HSE06 run on MgZnSn (P6₃/mmc) (remark: doubtful: it includes the strain energy of another functional's geometry) finished: E_f = 0.0 eV atom⁻¹
HSE06 run on ordered Zn₂SbI₀.₅Br₀.₅ (I4̄) finished: calculated band gap = 1.8 eV
OFR2 run on CrAl₂ (P6/mmm) finished: average DOS within approximately ±0.2 eV of the Fermi level = 0.661 states/eV per atom, mean Fermi velocity ⟨vF⟩ = 2.535 10⁵ m/s
rVV10 run on AlGaSnI₆ (R3) finished: effective mass of electrons = 0.40 mₑ
LDA run on LiHfIrGe (F4̄3m) finished: volume = 14 A^3/atom
PBEsol run on NaMgBN₂ (I4̄m2) finished: total (electronic + ionic) dielectric constant = 6
r²SCAN run on La2PtPdP2 (P-6m2), -1% biaxial strain in the (0001) plane finished: average DOS within approximately ±0.2 eV of the Fermi level = 0.330 states/eV per atom, strain energy = 3.677 meV/atom, average in-plane normal stress (+ tensile, − compressive) = -2.562 GPa
r²SCAN+SOC run on Au₂CdSiS₄ (Pmn2₁), at the lattice parameters of Au₂ZnSiS₄ finished: calculated lowest direct band-gap energy E_dir = 1.959 eV
HSE06 run on MgZr₃Pt₂AuAl₂ (Amm2) finished: average DOS within approximately ±0.2 eV of the Fermi level = 0.224 states/eV per atom
PBEsol run on Hf₅ZrO₆ (P6̄), +4.5% shear deformation between [11̄00] and [0001] (remark: without LO-TO splitting) finished: highest Γ-point phonon frequency = 562 cm^-1
PET-OMat-S+D3(BJ) (machine-learned potential) run on LiGaGeSeS3 (P1) finished: lowest optical-branch frequency at the BZ center (negative for an imaginary mode) = 84.53 cm^-1
r²SCAN run on TiNiSi₄ (P4/mmm), -0.8% equibiaxial strain in (100) finished: electron-phonon resistivity at 300 K = 16 μΩ cm
WC run on OsSn (P2₁3) (remark: doubtful: the gap is so narrow that the bands may be crossed or inverted) finished: calculated band gap = 0.1 eV
PBEsol+DMFT run on A15 vanadium-gallium (Pm3̄n) finished: calculated band gap = 0.0 eV [expt.: band gap 0 eV (a metal, no gap)]
PBEsol run on TaMnPt₂ (Fmmm) finished: calculated band gap = 0.0 eV
EAM (force field) run on Ti₅Al₂ (C2/m), under an applied pressure of 6 GPa (remark: doubtful: it relaxed to a cell whose proportions differ from the given one's by over 8%) finished: lowest optical-branch frequency at the BZ center (negative for an imaginary mode) = 153.2 cm^-1
HSE06 run on chalcopyrite cadmium germanium phosphide, +0.5% equibiaxial strain in (001) finished: lowest optical-branch frequency at the BZ center (negative for an imaginary mode) = 67.13 cm^-1
r²SCAN run on Ba2MnZn2Sb2O2 (I4/mmm) finished: mass density = 6.308 g/cm3, average nearest-neighbour interatomic distance = 2.549 Å, lattice constant a = 4.348 Å, mean distance d_avg of the 4 nearest atoms from the Sb site = 2.716 Å
PBEsol run on Mg₂Sr (Fd3̄m) finished: lowest optical-branch frequency at the BZ center (negative for an imaginary mode) = 102.8 cm^-1
PET-MAD-S 1.6 (machine-learned potential) run on Si2Se3O (C2) finished: volume = 24 A^3/atom
r²SCAN+D3(BJ) run on BiAlO₃ (R3̄), at the lattice parameters of BiGaO₃ finished: lowest optical-branch frequency at the BZ center (negative for an imaginary mode) = 108.5 cm^-1
M05-2X run on 1T-platinum disulfide (P3̄m1) finished: calculated lowest direct band-gap energy E_dir = 3.806 eV
PET-MAD-S 1.6+D3(BJ) (machine-learned potential) run on ordered In₀.₅Al₀.₂₅Ga₀.₂₅S₀.₅Se₀.₅ (Pm) finished: bulk modulus B = 34 GPa
r²SCAN run on RbAgAu2Se2 (C2/m) (remark: without LO-TO splitting) finished: highest Γ-point phonon frequency = 248 cm^-1